Simulation summary

With HSE06 hybrid DFT, we obtain for chalcopyrite LiGaSe2 a calculated bandgap of 3.22 eV. In experiments on LiGaSe2 (I-42d), the band gap is 3.4 eV (powder, optical band gap).

Calculations on TiWB2 in Amm2 with HSE06 hybrid DFT yield a calculated bandgap of 0.00 eV.

With HSEsol, we obtain for LaYAl2 in I4/mmm a calculated bandgap of 0.00 eV.

Calculations on a (010) slab of MgTe in Pmmn (7.0 Å thin film) with HISS+SOC yield a calculated bandgap of 3.17 eV. In experiments on bulk MgTe (phase not stated), the band gap is 3.49 eV.